Simulation summary

## YAgZnAl2 (I4mm, #107), on the lattice of YCuZnAl2
r²SCAN results
mean distance to the closest neighbouring atom: 2.578 angstrom
mean bond length between the Ag site and its 5 nearest neighbours: 2.495 angstrom

## NiSn2 (Fm-3m, #225)
MACE-MPA-0 (machine-learned potential) results
average volume per atom: 21 Å3/atom

## VRh2Sn (I4/mmm)
r²SCAN results
D(E) averaged from about 0.4 eV below to about 0.4 eV above EF: 0.679 states/eV per atom
spin polarization P close to the Fermi level: 57.11 %
largest single-site spin moment (m_max): 1.768 μB

## IrCuAl2 (Fm-3m)
MACE-MPA-0 (machine-learned potential) results
lowest zone-center optical phonon frequency (negative if imaginary): 93.87 cm-1

## InCuS2 (P3m1, #156)
HSE results
remark: without LO-TO splitting
maximum zone-center phonon frequency (no LO-TO splitting): 351 cm-1
experiment: InCuS2 (I-42d): highest zone-centre phonon = 328 cm⁻¹ (infrared spectroscopy)

## Li2GeF6 (P-31m, #162)
mBEEF results
calculated VBM–CBM gap: 7.3 eV

## Ti4AuAsN2 (P-6m2, #187)
MACE-MPA-0 (machine-learned potential) results
E_f: -1.2 eV atom⁻¹

## Ba2LaSbO6 (Fm-3m)
PBE0 results
calculated minimum vertical band gap: 6.634 eV